Computed values

NbTaW4 (space group Cmmm); hybrid DFT (HSE06); formation energy -0.09 eV/atom
tetragonal intermetallic Ta₅Nb (space group P4/mmm); DFT (r2SCAN); near-Fermi-level density of states (DOS, window half-width ≈ 0.2 eV) 1.334 states/eV per atom
monoclinic Nb₂S₅ (niobium sulfide) (space group C2/m); DFT (PBEsol); average volume per atom 29.2 Å3/atom
cubic Sc₃NbO (scandium niobium oxide) (space group Pm-3m); DFT (PBEsol); lowest zone-center optical phonon frequency (negative if imaginary) 130.1 cm^-1; EPC constant λ 0.755; electron mean free path at 300 K 2.252 nm
Li2SnGeS4 (space group I-42m); DFT-LDA; average volume per atom 19.1 Å3/atom
HfVAl6 (space group P4/mmm); hybrid DFT (HSE06); single-crystal elastic constant C33 253.0 GPa; single-crystal elastic constant C44 107.7 GPa; Poisson's ratio νH in the Hill approximation 0.167; polycrystalline longitudinal elastic wave velocity vl 7.080 km/s; transverse acoustic velocity vT in polycrystalline form 4.476 km/s; Debye temperature from elastic constants 584.6 K
Li3Tl (space group Fm-3m); hybrid DFT (HSE06); average volume per atom 18.4 Å3/atom; vs lab value: volume 18.55 Å³/atom (diffraction)
rhombohedral KRb₂BiF₆ (potassium rubidium bismuth fluoride) (space group R3); DFT (PBEsol); formation energy -2.65 eV/atom
orthorhombic CaAu₂GeS₄ (space group I222); PBEsol+D3(BJ); orientationally averaged effective hole mass (harmonic average) 0.572 mₑ
tetragonal GeO₂ (space group I-4m2); hybrid DFT (HSE06); computed band-gap energy 5.74 eV; vs lab value: GeO2 (rutile, P42/mnm): band gap 4.68 eV
MgCd5Te6 (space group C222), +3% shear strain between [010] and [001]; SevenNet-l3i5 (machine-learned potential) (remark: without LO-TO splitting); highest-frequency Γ mode without LO–TO splitting 231 cm^-1
CsK2ScP2O8 (space group P-3m1), +2.4% uniaxial strain along [11-20]; r²SCAN+rVV10; E_strained − E_unstrained 3.608 meV atom⁻¹; uniaxial stress (+ tensile, − compressive) 3.334 GPa
hexagonal intermetallic Ni₃Ag₃Sn₂ (space group P-6m2); SevenNet-l3i5 (machine-learned potential) (remark: without LO-TO splitting); highest-frequency Γ mode without LO–TO splitting 199 cm^-1
orthorhombic intermetallic VPd₂ (space group Immm), -0.8% uniaxial deformation along [001]; DFT (PBEsol) (remark: without LO-TO splitting); highest-frequency Γ mode without LO–TO splitting 231 cm^-1
rhombohedral Na₃VS₃Se (space group R3m); hybrid DFT (HSE06); formation energy -1.11 eV/atom
orthorhombic MgCd₂Se₃ (magnesium cadmium selenide) (space group Cmc2₁); hybrid DFT (HSE06); computed band-gap energy 2.27 eV
orthorhombic BaSrMgSb₂ (barium strontium magnesium antimonide) (space group Cmc2₁); DFT (PBEsol) (remark: without LO-TO splitting); highest-frequency Γ mode without LO–TO splitting 245 cm^-1
Ca2Ta2O7 (space group Fd-3m); DFT (PBEsol); lowest zone-center optical phonon frequency (negative if imaginary) 51.69 cm^-1; one-third of the trace of the high-frequency dielectric tensor 4.928; orientationally averaged refractive index in the long-wavelength limit 2.220; optical anisotropy Δn (ne − no) 0.000
ZrMoN (space group P4/nmm), at 12 GPa; MACE-MPA-0 (machine-learned potential); average volume per atom 13.1 Å3/atom
monoclinic Hg₃STe₂ (space group Cc); B3PW91; average volume per atom 32.4 Å3/atom
tetragonal AgCuTl₂S₄ (silver copper thallium sulfide) (space group I-42m), ε_biax = +3.6% in the (001) plane; SG4; average volume per atom 23.5 Å3/atom
tetragonal intermetallic LaRhPb₃ (space group I4mm); DFT-LDA; average volume per atom 26.3 Å3/atom
orthorhombic Cs₂HgI (cesium mercury iodide) (space group Cmcm); DFT (PBEsol) (remark: without LO-TO splitting); highest-frequency Γ mode without LO–TO splitting 78 cm^-1
FeRh2In (space group P4/mmm); hybrid DFT (HSE06); near-Fermi-level density of states (DOS, window half-width ≈ 0.2 eV) 0.164 states/eV per atom; spin polarization near EF 54.24 %; Voigt–Reuss–Hill shear modulus 82.67 GPa; VRH-averaged elastic modulus E 216.3 GPa; single-crystal elastic constant C11 278.4 GPa; single-crystal elastic constant C12 136.5 GPa